First-principles data

PET-OMat-S (machine-learned potential) run on In2 Ni1 Sc2 Sn4 [Cmmm, No. 65] finished: B0 = 66 GPa
optB86b-vdW run on In5Ga2P2As5 [Cm], Ge substituting for P (next to 1 Ga and 3 In), 1 in 6 (remark: doubtful: it includes the strain energy of another functional's geometry) finished: substitution energy = 1.3 eV
hybrid DFT (HSE06) run on Bi1 Ca1 O3 [R3, No. 146] finished: E_f = -1.8 eV per atom
hybrid DFT (HSE06) run on Au1 Cu5 Ga2 [I4/mmm, No. 139], neutral antisite copper on the gallium sublattice, simulation box of 32 atoms finished: electronic DOS in a window of about ±0.4 eV centered on the Fermi energy = 0.235 states/eV per atom
hybrid DFT (HSE06) run on ordered Sn0.0625Ge0.75Si0.1875 [Pm, No. 6], neutral silicon vacancy (site 3 of 3), 32-atom cell, μi = μi(pure element) finished: E_f = 1.7 eV
DFT-PBEsol run on Ag7 Ba1 Zn5 [Cm, No. 8], lead dopant on a silver site (next to 6 Ag, 2 Ba and 4 Zn), 1/14 substitution finished: electronic DOS in a window of about ±0.4 eV centered on the Fermi energy = 0.350 states/eV per atom
DFT (r2SCAN) run on Nb5CrCN5 [Pm], Ti substituting for Nb (site 2 of 5), 1 in 10 (remark: not the ground state) finished: substitution energy = -1.3 eV
PET-MAD-S 1.6 (machine-learned potential) run on Br2 Cl4 Cs2 Hf1 [C2/m, No. 12], (100) facet, slab thickness = 12.7 Å finished: E_surf = 0.1 J/m²
hybrid DFT (HSE06) run on antipolar orthorhombic zirconium(IV) oxide, (010) facet, slab thickness = 10.0 Å finished: calculated direct gap Eg,dir = 5.237 eV; vs measured: bulk ZrO2 (monoclinic, P21/c): smallest direct gap 5.3 eV (electron energy loss spectroscopy)
hybrid DFT (HSE06) run on Co3 Ir1 La2 [R-3m, No. 166] (remark: doubtful: the cells may be in different spin or electronic states, so their differences needn't come from the stated change) finished: excess enthalpy over a mechanical mixture of Fd-3m LaIr2 and Fd-3m LaCo2 = 301.5 meV/atom
DFT (r2SCAN) run on Ge1 Ru5 Sc6 [Immm, No. 71], neutral antisite scandium on the ruthenium sublattice (site 2 of 3), 24-atom cell, μi = μi(pure element) finished: E_f = 1.6 eV
hybrid DFT (HSE06) run on KNaTa2O6 [Fm-3m], Sr substituting for K, 1 in 4 (remark: doubtful: it includes the strain energy of another functional's geometry) finished: substitution energy = -1.8 eV